DFT results

ilmenite-type TiNiO3 | PBE+U | mean atomic volume 10.4 A^3/atom [observed: volume = 10.08 Å³/atom (diffraction)]
stishovite (SiO2) | PBE0@PBE | calculated smallest valence-to-conduction band gap at the same k-point 7.913 eV [observed: optical gap = 8.75 eV (single crystal, 290 K, optical absorption threshold)]
trigonal Sn2Co2RuMn (space group P-3m1) | GGA-PBEsol | net spin moment 0.87 Bohr magnetons per atom
TaWN2 (space group Amm2) | GGA-PBEsol | D_calc 15.73 g/cm³ | mean distance to the closest neighbouring atom 2.193 angstrom | lattice parameter a 5.741 angstrom | b lattice parameter 2.889 angstrom | length of lattice vector c 15.00 angstrom | mean distance between the tungsten site and the 6 closest atoms 2.195 angstrom